DFT results

## Cu3In3S5Se in P31m, no. 157
PET-OMat-S (machine-learned potential) results
wavenumber of the lowest-lying optical phonon at the Brillouin zone centre (negative if imaginary): 36.12 cm⁻¹

## NiPtSi2 in Pmc2_1, no. 26
PBEsol results
atomic volume: 13.3 Å3/atom

## Cl6NO2P in C2/m, no. 12
mTASK results
remark: doubtful
directionally averaged hole effective mass (harmonic mean): 3.018 m₀

## AgSe2Y in C2, no. 5
r²SCAN results
formation enthalpy: -1.43 eV/atom

## AlHfZn in I4mm, no. 107
PBEsol results
electron-phonon resistivity at 300 K: 21.1 uOhm cm

## PtS2SnTe2 in P2/m, no. 10
MS-B86bl results
calculated Eg^dir: 0.454 eV

## ordered BaLaAgSe0.5S2.5 in Cm, no. 8, constrained to the Sr2La2Ag2SeS5 lattice
HSE06 results
calculated Eg^dir: 1.909 eV

## ordered In0.2Ga0.2Al0.6P in Imm2, no. 44, (001) biaxial strain, ε = -0.5%
HSE06 results
calculated Eg^dir: 2.314 eV

## BaGa2 in Fd-3m, no. 227
SevenNet-0 (machine-learned potential) results
wavenumber of the lowest-lying optical phonon at the Brillouin zone centre (negative if imaginary): -38.05 cm⁻¹

## ordered In0.5Ga0.5BAs2 in Amm2, no. 38, constrained to the InGaB2P4 lattice
PET-MAD-S 1.6 (machine-learned potential) results
wavenumber of the lowest-lying optical phonon at the Brillouin zone centre (negative if imaginary): 40.71 cm⁻¹

## vanadium ditelluride in P-6m2, no. 187, (0001) biaxial strain, ε = +2%
r²SCAN results
calculated E_gap: 0.00 eV

## Ca4LiN6P3 in Im-3m, no. 229
HSE06 results
formation enthalpy: -0.38 eV/atom

## CGe2Si2 in R3m, no. 160
SCAN results
DOS near EF (about ±0.2 eV): 0.107 states/eV per atom

## Hf2SeTe5Zr in P3m1, no. 156, P = 6 GPa
r²SCAN+D3(BJ) results
DOS near EF (about ±0.2 eV): 0.244 states/eV per atom

## Ti4Zn in I4/mmm, no. 139, (100) biaxial strain, ε = +2.4%
PBEsol results
wavenumber of the lowest-lying optical phonon at the Brillouin zone centre (negative if imaginary): 95.34 cm⁻¹

## HfInIrMg in F-43m, no. 216
PBEsol+D3(BJ)-ATM results
directionally averaged hole effective mass (harmonic mean): 0.554 m₀
polycrystalline shear modulus in the Voigt-Reuss-Hill approximation: 59.04 GPa
aggregate Young's modulus Y (VRH): 157.5 GPa
elastic tensor component C11: 185.4 GPa
elastic tensor component C12: 144.1 GPa

## ordered Cd0.25Zn0.75Se0.75Te0.25 in Cm, no. 8, uniaxial [001] strain of -1.5%
Stillinger-Weber (force field) results
atomic volume: 25.2 Å3/atom

## YScSn in P4/nmm
LDA results
formation enthalpy: -0.72 eV/atom

## titanium orthosilicate in Cmmm, no. 65, applied [010]–[001] shear of +4.5%
DD-RSH-CAM results
calculated Eg^dir: 3.680 eV

## cubic perovskite strontium ferrate(IV), uniaxial [001] strain of +1.5%
MACE-MPA-0 (machine-learned potential) results
remark: without LO-TO splitting
ω_max(Γ): 418 cm⁻¹
experiment: unstrained SrFeO3 (cubic perovskite, Pm-3m): highest zone-centre phonon 559 cm⁻¹ (300 K, far-infrared ellipsometry)

## ordered Hg0.4Zn0.6S0.4Te0.6 in Imm2, no. 44, uniaxial [100] strain of +1%
PBEsol results
remark: without LO-TO splitting
ω_max(Γ): 264 cm⁻¹

## LuNi2Si2 in I4/mmm, no. 139
PET-OMat-S (machine-learned potential) results
wavenumber of the lowest-lying optical phonon at the Brillouin zone centre (negative if imaginary): 134.3 cm⁻¹

## 1T-silicon ditelluride in P-3m1, no. 164, (0001) biaxial strain, ε = +2.4%
LDA results
DOS near EF (about ±0.2 eV): 0.499 states/eV per atom
average Fermi velocity: 5.632 10⁵ m/s
strain energy: 9.544 meV/atom
average in-plane normal stress (+ tensile, − compressive): 1.377 GPa

## Ag3CuIn2 in Pm, no. 6
PBEsol results
bulk modulus B: 100 GPa